SnGa₄Se₇ in No. 7 by GGA-PBEsol → V/N 26.2 Å³/atom [expt.: volume = 26.25 Å³/atom (293 K, diffraction)]
MnFe₂ in No. 69, +4.5% shear strain between [001] and [100] by PW91 → calculated band gap 0.00 eV
Ag2GaAlO4 in Pc by PBE+D4 → hole effective mass (harmonic mean over directions) 2.936 m_0
Nb₂O₅ in No. 139 by vdW-DF-cx → V/N 19.0 Å³/atom [expt.: Nb2O5 (C2/c): volume = 11.91 Å³/atom (diffraction)]
diamond cubic Si in Fd-3m by HSEsol → calculated band gap 1.13 eV [expt.: band gap = 1.12 eV (adamantine, 300 K)]
ordered PbS₀.₂₅Se₀.₇₅ in No. 139, +1.5% uniaxial strain along [001] by PET-OMAD-S (machine-learned potential) → E_strain 2.226 meV/atom, uniaxial stress σ (positive in tension) 1.669 GPa
Fe₅Co₄Ni in No. 166, +2.25% biaxial strain in the (0001) plane, other dimensions held by GGA-PBEsol (remark: doubtful) → E_strain 16.54 meV/atom
rutile VO₂ in No. 136, spins ferromagnetic by r²SCAN → calculated band gap 0.00 eV [expt.: VO2 (P21/c): band gap = 0.7 eV (300 K)]
Sn₃PbS₂Se₂, nanosheet, +4.5% biaxial strain in its plane by GGA-PBE (remark: doubtful) → E_vac − E_CBM 3.27 eV
ordered ZnSn₀.₅Si₀.₅O₃ in No. 146, +1.6% biaxial strain in the (0001) plane by PET-OMAD-S (machine-learned potential) → V/N 10.4 Å³/atom
Pt3Ag in Cmmm, -1% uniaxial strain along [001] by GGA-PBEsol → first-shell Pt bond distance (max.) 2.796 angstrom, average lateral strain 0.317 %
CuNi₃Sn₂Bi in No. 8, -2% uniaxial strain along [001] by GGA-PBEsol → unit cell dimension a 12.02 angstrom, unit-cell edge length b 4.016 angstrom, length of lattice vector c 5.120 angstrom, density 9.717 g/cm3, mean nearest-neighbour distance 2.506 angstrom, shortest Bi nearest-neighbour distance 2.508 angstrom
NiTiCl₆ in No. 146, +3% biaxial strain in the (0001) plane, other dimensions held by revPBE → calculated band gap 1.37 eV
hcp Re in P63/mmc, -0.8% uniaxial strain along [1-100] by GGA-PBE (remark: without LO-TO splitting) → highest-frequency Γ mode without LO–TO splitting 118 cm^-1
ScAl₂InO₆ in No. 146 by MACE-MPA-0 (machine-learned potential) → bulk modulus B0 170 GPa
AgCdVF₆ in No. 163 by PBE+U → V/N 14.8 Å³/atom
Ge3Si5 in Amm2, +2% biaxial strain in the (100) plane by SevenNet-0 (machine-learned potential) → frequency of the lowest Γ-point optical mode (negative values denote imaginary frequencies) 96.50 cm^-1
As₂O₃ in No. 164 by SevenNet-l3i5 (machine-learned potential) (remark: doubtful: it relaxed to a cell whose proportions differ from the given one's by over 8%) → V/N 11.0 Å³/atom [expt.: As2O3 (P21/c): volume = 15.41 Å³/atom (diffraction)]
LaNi2Si3 in P6/mmm, +0.8% biaxial strain in the (0001) plane by GGA-PBE → density of states within about 0.2 eV of the Fermi energy 0.473 states/eV per atom
orthorhombic InS in No. 58, started as Pnnm by GW (G0W0 from PBE) → calculated band gap 1.51 eV [expt.: band gap = 2.07 eV (orthorhombic, 4.2 K)]
ordered Si₀.₂₅Ge₀.₇₅O₂ in No. 71, -1% biaxial strain in the (001) plane by PBEsol+D3 → calculated band gap 2.17 eV
ordered W₀.₅Mo₀.₅S₂, nanosheet by MACE-MPA-0 (machine-learned potential) (remark: without LO-TO splitting) → highest-frequency Γ mode without LO–TO splitting 443 cm^-1
Zr4VC5 in R-3m, +1.5% biaxial strain in the (0001) plane by GGA-PBE → density of states within about 0.2 eV of the Fermi energy 0.322 states/eV per atom
Sb₃GaSe₄Te₂, nanosheet by PBE0@PBE → calculated band gap 1.47 eV